DFT results

Task: estimate the r²SCAN result for NaAgZnSnS4 in I-4.
Answer: lattice constant a 5.462 Å, lattice constant c 12.72 Å, density 3.878 g/cm³ and mean distance to the nearest neighbour 2.431 Å

Q: What does r2SCAN+D3(BJ)-ATM give for Zr$_4$AgAl$_3$ in I4/mmm, tetragonal?
A: The volume is 19.1 Å³/atom.

Task: estimate the BEEF-vdW result for NbWSe$_3$Te in P3m1, trigonal (remark: without LO-TO splitting).
Answer: highest zone-center phonon frequency 286 cm-1

Q: What does PBEsol+D3(BJ) give for InAu$_2$ZnAl in P3m1, trigonal?
A: The density of states within about 0.2 eV of the Fermi level is 0.257 states/eV per atom.

Task: estimate the BEEF-vdW result for CaH2CdO2Cl2 in P3m1.
Answer: bulk modulus 26 GPa

Q: What does PET-OMat-S (machine-learned potential) give for Ca2Ta2O7 in Fd-3m?
A: The volume is 13.3 Å³/atom.
Experiment gives it a volume of 12.67 Å³/atom (diffraction).

Task: estimate the r²SCAN result for CaInVF6 in P312 (-2.25% uniaxial strain along [0001], other dimensions held) (remark: without LO-TO splitting).
Answer: highest zone-center phonon frequency 503 cm-1

Task: estimate the SCAN+rVV10 result for ordered Hf$_{1.5}$Zr$_{0.5}$Sn in P$\bar{4}$m2, tetragonal ((001) in-plane biaxial strain of -1.5%).
Answer: density of states within about 0.2 eV of the Fermi level 0.603 states/eV per atom, energy relative to the unstrained cell 4.645 meV/atom and mean in-plane stress, positive in tension -2.462 GPa